* PtCu5Al6 (Pmmm, orthorhombic): PBEsol heat of formation -0.3 eV atom⁻¹
* In2S2Se (Cc), -3% biaxial strain in the (001) plane: PBEsol longest S–neighbour distance in the first coordination sphere 2.758 angstrom, strain perpendicular to the (001) plane 3.010 %
* TaWGe (P3m1, trigonal): LAK mean atomic volume 18 Å³/atom
* SiC (P63/mmc, hexagonal), +2% uniaxial strain along [11-20]: LDA min. optical phonon freq. at Γ (imag. as negative) 142.8 1/cm
* ordered Ta0.5Nb0.5P (Imm2, orthorhombic): PBE min. optical phonon freq. at Γ (imag. as negative) 157.0 1/cm
* ZnSn2GeO4 (Cm), +1.2% biaxial strain in the (100) plane: HSE06@PBE calculated bandgap 2.1 eV
* Na2S3 (Cmc21, orthorhombic): PBE+D3 heat of formation -0.8 eV atom⁻¹; vs lab value: Na2S3 (phase not stated): formation enthalpy = -103.4 kcal/mol (298 K)
* ordered Mg0.5Hg0.5S (R3m, rhombohedral): PBEsol min. optical phonon freq. at Γ (imag. as negative) 43.71 1/cm
* rutile VO2 (P42/mnm, tetragonal): PBE DOS within ~0.2 eV of EF 0.514 states/eV per atom, spin polarisation of the electronic states near the Fermi level 96.47 %, maximum spin magnetic moment on a single atom 0.839 μB
* Mg2RuRhNi4C2 (I4/mmm, tetragonal): PBEsol mean atomic volume 11 Å³/atom
* SnSi3C4 (P-43m), -1.2% uniaxial strain along [111]: r2SCAN (remark: without LO-TO splitting) highest Γ-point phonon frequency 816 1/cm
* WSSe, isolated sheet, +1.2% biaxial strain in its plane: PBEsol calculated bandgap 1.7 eV
* Na2BiSbO6 (R3, rhombohedral): PBE a-axis length 5.534 angstrom, unit-cell parameter c 16.25 angstrom, ρ 5.466 g/cc, ⟨dNN⟩ 2.109 angstrom, minimum first-shell coordination distance d_min of Bi 2.131 angstrom, longest Bi–neighbour distance in the first coordination sphere 2.169 angstrom
* In4N3Sb (P3m1, trigonal), at 2 GPa: LDA mean atomic volume 18 Å³/atom
* B2 RuAl (Pm-3m): optB88-vdW second-order elastic constant C44 118.0 GPa, polycrystalline Poisson's ratio ν (Hill average) 0.278, polycrystalline P-wave velocity 6.550 km s⁻¹, aggregate shear-wave velocity VS 3.634 km s⁻¹, Debye characteristic temperature from elastic data 502.5 K; vs lab value: Poisson's ratio = 0.28 (polycrystal, experimental column of Table 8)
* Ag5NiSn2 (Pm, monoclinic), +3.6% biaxial strain in the (100) plane: PET-OMat-S (machine-learned potential) E_strain 13.59 meV/atom, mean in-plane stress (negative in compression) 3.196 GPa
* BaSrTi2O6 (Cm): r2SCAN min. optical phonon freq. at Γ (imag. as negative) 102.8 1/cm, average electronic part of the relative permittivity 5.373, n∞ (orientational average) 2.318; vs lab value: Ba0.5Sr0.5TiO3 (alloy, Pm-3m): electronic permittivity = 5.72 (298 K, square of refractive index, film deposited at 40% OMR, refractive index squared), refractive index = 2.37 (film, at 600 nm, 298 K)
* layered α-LiAlO2, +0.5% uniaxial strain along [0001]: rigid-ion Morse (force field) (remark: without LO-TO splitting) highest Γ-point phonon frequency 845 1/cm
* TaNbO5 (I4mm): PET-OMat-S+D3(BJ) (machine-learned potential) mean atomic volume 19 Å³/atom
* CoNi4Si10 (Immm, orthorhombic), -1% biaxial strain in the (100) plane: GFN1-xTB (tight binding) mean atomic volume 15 Å³/atom
* TaMoAs2I2 (Cm), -1% uniaxial strain along [010]: PBE+D3(BJ) (remark: doubtful) DOS within ~0.2 eV of EF 0.389 states/eV per atom
* Zn4SSe2Te (Pmm2), -1% uniaxial strain along [100]: GLLB-SC effective mass of electrons 0.14 m0
* Nb3W3Zn4 (Amm2, orthorhombic), -2.4% biaxial strain in the (010) plane: PBE mean atomic volume 15 Å³/atom
* Sr2HfTaO6 (C2/m): LDA min. optical phonon freq. at Γ (imag. as negative) 64.92 1/cm